Calculated properties

Crystal & Symmetry & System & Method & Remark & Result & measured \\
\hline
MgCu6Al & P-6m2 & neutral C interstitial, 24-atom cell & DFT (r2SCAN) & - & maximum host-atom displacement 0.253 angstrom & - \\
tetragonal Nb$_3$Cu$_2$ & I4/mmm, #139 & - & DFT (PBEsol) & - & DOS within ~0.4 eV of E$_F$ 0.619 states/eV per atom & - \\
PdSnSe$_4$ & - & ultrathin sheet & DFT (PBEsol) & - & electron affinity 5.1 eV & - \\
CrTi2MoN4 & P3m1 & - & DFT (PBEsol) & - & polycrystalline shear modulus in the Voigt-Reuss-Hill approximation 207.2 GPa; VRH-averaged elastic modulus E 512.9 GPa; C11 546.7 GPa; C12 178.4 GPa; C13 191.1 GPa; C33 755.8 GPa & - \\
tetragonal Pt$_3$Cu$_2$Al$_{10}$ & I4/mmm, #139 & neutral antisite Al on the Pt sublattice (site 1 of 2), 30-site supercell, all Δμ = 0 relative to the elemental phases & DFT (r2SCAN) & doubtful & E$_f$ 3.1 eV & - \\
tetragonal PtAg$_5$ & P4/mmm, #123 & (110)-oriented surface, slab thickness = 6.0 Å & DFT (PBEsol) & - & E$_{surf}$ 1.3 J/m² & - \\
hexagonal LaYSc$_6$ & P$\bar{6}$m2, #187 & neutral Sc vacancy (site 2 of 2), supercell size: 24 atoms & MS0 & - & DOS within ~0.4 eV of E$_F$ 1.525 states/eV per atom & - \\
monoclinic FePt$_2$Ni$_8$ & C2/m, #12 & - & MACE-MPA-0 (machine-learned potential) & - & average volume per atom 12 Å^3/atom & - \\
trigonal Mg$_5$Pd & P31m, #157 & neutral Mg vacancy (next to 10 Mg and 2 Pd), supercell size: 72 atoms, chemical potential limit: Mg-rich & DFT (r2SCAN) & - & E$_f$ 0.9 eV & - \\
tetragonal lithium peroxide & P4$_2$/mnm, #136 & - & LMBJ & - & theoretical largest gap near E$_F$ 7.106 eV; theoretical HOMO-LUMO energy gap ΔE$_{HL}$ 7.106 eV & LiO (P63/mmc): optical gap 3.0 eV (powder, 295 K, UV/Vis diffuse reflectance) \\
Ta4Co5 & I4/mmm & - & SevenNet-0 (machine-learned potential) & - & average volume per atom 14 Å^3/atom & - \\
tetragonal Pt$_8$In & I4/mmm, #139 & (100)-oriented surface, slab thickness = 8.4 Å & DFT (r2SCAN) & - & E$_{vac}$ − E$_F$ 5.2 eV & - \\
monoclinic SbAlTe$_3$ & P2$_1$/m, #11 & - & HSE12s & doubtful: the gap is so narrow that the bands may be inverted & directional harmonic mean hole mass ⟨1/m$_h$*⟩⁻¹ 0.558 m_0 & - \\
tetragonal ordered Zr$_{0.25}$Ti$_{0.75}$Au & P4mm, #99 & Hf incorporated on the Zr sublattice, substitution level 1/4 & r2SCAN+SOC & - & DOS within ~0.4 eV of E$_F$ 0.547 states/eV per atom & - \\
Ta4Nb2C5 & C2/m & - & PET-OMat-S (machine-learned potential) & - & polycrystalline shear modulus in the Voigt-Reuss-Hill approximation 150.4 GPa; VRH-averaged elastic modulus E 376.6 GPa; Poisson's ratio (Hill) 0.252; polycrystalline longitudinal sound velocity 6.155 km/s; S-wave velocity of the polycrystalline material 3.545 km/s; Debye temperature derived from elastic moduli 508.7 K & - \\
rhombohedral Ti$_6$Al$_7$ & R$\bar{3}$m, #166 & Zn incorporated on the Al sublattice (6-fold site), substitution level 1/28 & DFT (r2SCAN) & - & DOS within ~0.4 eV of E$_F$ 0.591 states/eV per atom & - \\
orthorhombic La$_2$Ag$_3$Cu & Pmm2, #25 & - & DFT (r2SCAN) & - & DOS within ~0.4 eV of E$_F$ 0.706 states/eV per atom & - \\
scheelite-type scandium vanadate & I4$_1$/a, #88 & (101)-oriented surface, slab thickness = 4.4 Å & DFT (r2SCAN) & - & theoretical bandgap energy 3.6 eV & bulk ScVO4 (I41/amd): optical gap 3.49 eV (77 K, lowest band of the luminescence excitation spectrum) \\
trigonal CdZn$_5$S$_5$Te & P3m1, #156 & - & hybrid DFT (HSE06) & - & theoretical largest gap near E$_F$ 1.040 eV; theoretical HOMO-LUMO energy gap ΔE$_{HL}$ 1.040 eV & - \\
cubic La$_4$PoTe$_3$ & Pm$\bar{3}$m, #221 & - & DFT (r2SCAN) & - & average volume per atom 35 Å^3/atom & - \\
orthorhombic Ta$_3$WMo$_2$ & Cmmm, #65 & (100)-oriented surface, slab thickness = 11.5 Å & HSEsol+SOC & - & E$_{vac}$ − E$_F$ 5.0 eV & - \\
tetragonal U$_2$PtC$_2$ & I4/mmm, #139 & - & DFT (PBEsol) & - & average volume per atom 15 Å^3/atom & - \\
monoclinic HgZn$_7$SeTe$_7$ & Pm, #6 & I incorporated on the Te sublattice (site 3 of 7), substitution level 1/14 & hybrid DFT (HSE06) & - & theoretical largest gap near E$_F$ 1.471 eV; theoretical HOMO-LUMO energy gap ΔE$_{HL}$ 0.000 eV & - \\
Pd3Te4 & R-3m & (10-11) surface, 10.5 Å film & DFT (r2SCAN) & - & DOS within ~0.2 eV of E$_F$ 0.559 states/eV per atom & - \\
monoclinic YSc$_4$N$_5$ & C2/m, #12 & - & DFT (r2SCAN) & doubtful & average electron effective mass 0.23 m_0 & - \\
monoclinic RhCo$_4$Pt$_3$ & C2/m, #12 & (010)-oriented surface, slab thickness = 4.0 Å & DFT (r2SCAN) & - & magnetization M 1.4 Bohr magnetons per atom & - \\
rhombohedral tungsten diboride & R$\bar{3}$m, #166 & (11$\bar{2}$0)-oriented surface, slab thickness = 11.7 Å & DFT (r2SCAN) & - & E$_{vac}$ − E$_F$ 4.4 eV & - \\
tetragonal MgLa$_2$YO & P4/mmm, #123 & neutral antisite Y on the Mg sublattice, supercell size: 40 atoms & r2SCAN+SOC & - & DOS within ~0.4 eV of E$_F$ 0.804 states/eV per atom & - \\
tetragonal ScZrSi & P4/nmm, #129 & (100)-oriented surface, slab thickness = 12.0 Å & hybrid DFT (HSE06) & - & theoretical bandgap energy 0.0 eV & - \\
tetragonal BaCu$_2$P$_2$ & I4/mmm, #139 & (101)-oriented surface, slab thickness = 11.3 Å & vdW-DF2 & doubtful: it includes the strain energy of another functional's geometry & E$_{surf}$ 0.6 J/m² & - \\
monoclinic WMo$_3$P$_6$Sb$_2$ & Cm, #8 & - & PET-OMAD-S (machine-learned potential) & - & Debye temperature derived from elastic moduli 453.6 K & - \\
trigonal V$_2$WMoTe$_8$ & P3m1, #156 & Cr incorporated on the Mo sublattice, substitution level 1/4 & TM & doubtful: the moment doesn't fit the electron count, so bands are partly filled on this k-mesh & net spin magnetization integrated over the cell 7.608 Bohr magnetons; highest spin magnetic moment among all atomic sites 1.676 Bohr magnetons & - \\